First-principles data

Experiment gives CsNpCuS3 (Cmcm) a volume of 25.55 Å³/atom (100 K, diffraction). Calculations on CsNpCuS3 [Cmcm] with CHGNet 0.3.0 (machine-learned potential) yield a cell volume per atom of 26.2 Å³ per atom.

With PET-OMAD-S (machine-learned potential), we obtain for monoclinic InGaAl4Sb4P2 [Cm, #8] a modulus of rigidity (Hill average) of 28.27 GPa, an E_VRH of 72.62 GPa, a ν_VRH of 0.284, a Vickers hardness H_V from an empirical formula of 4.268 GPa, an isotropic aggregate V_P of 4.635 km s⁻¹ and a polycrystalline transverse sound velocity of 2.544 km s⁻¹.

Calculations on tetragonal MgLa2Li3Al4 [P-4m2, #115] (on the lattice of MgLa2Zn3Al4) with r2SCAN yield a N(E) within ~0.2 eV of E_F of 0.812 states/eV per atom.

With PBEsol, we obtain for rhombohedral Ti5C4O [R-3m, #166] a formation energy from the elements of -1.31 eV atom⁻¹.

With r²SCAN-L, we obtain for D019 Ti3In [P6_3/mmc, #194] (+1% uniaxial strain along [1-100]) a N(E) within ~0.2 eV of E_F of 0.942 states/eV per atom.

Calculations on trigonal TaSiC2 [P3m1, #156] with rev-vdW-DF2 yield a N(E) within ~0.4 eV of E_F of 0.325 states/eV per atom.

With PET-OMat-S (machine-learned potential), we obtain for Mo3Rh [Pm-3n] a bulk modulus B_0 of 244 GPa.

With MACE-MPA-0 (machine-learned potential), we obtain for tetragonal SmNiRuGe2 [I-4m2, #119] a cell volume per atom of 17.4 Å³ per atom.